First-principles data

[r2SCAN meta-GGA] Pb4SSe2Te (space group R3m), (11-20) surface, thickness t = 8.7 Å: VBM depth below vacuum = 4.82 eV
[mBEEF] NaAuI3 (space group C2/m), (010) surface, 8.1 Å film: VBM depth below vacuum = 6.84 eV
[r²SCAN+D3(BJ)] Mo3Nb2S7Se3, neutral sulfur vacancy (V_S) (site 6 of 7) in a sheet, 30 atoms per supercell (remark: doubtful): VBM depth below vacuum = 6.07 eV
[HSE12s] RuBiSb (space group P21/c), (010) surface, 6.8 Å film: VBM depth below vacuum = 4.77 eV
[DFT (PBEsol)] HgSe2Zn (space group Pna21), (100) surface, thickness t = 7.2 Å: VBM depth below vacuum = 5.51 eV
[r²SCAN+D3(BJ)] 1T-titanium disulphide (space group P-3m1), two-dimensional structure, 3 monolayers: VBM depth below vacuum = 6.05 eV
[HLE17] BaCuSF, (100) film, about 8 Å thick, with Br for the outermost F: VBM depth below vacuum = 6.19 eV
[mTASK] CsPbI3 (space group Cmcm), (110) surface, 9.0 Å film: VBM depth below vacuum = 5.89 eV [measured: CsPbI3 (orthorhombic perovskite, Pnma): ionisation energy = 6.25 eV (film, UPS with fitted band onset)]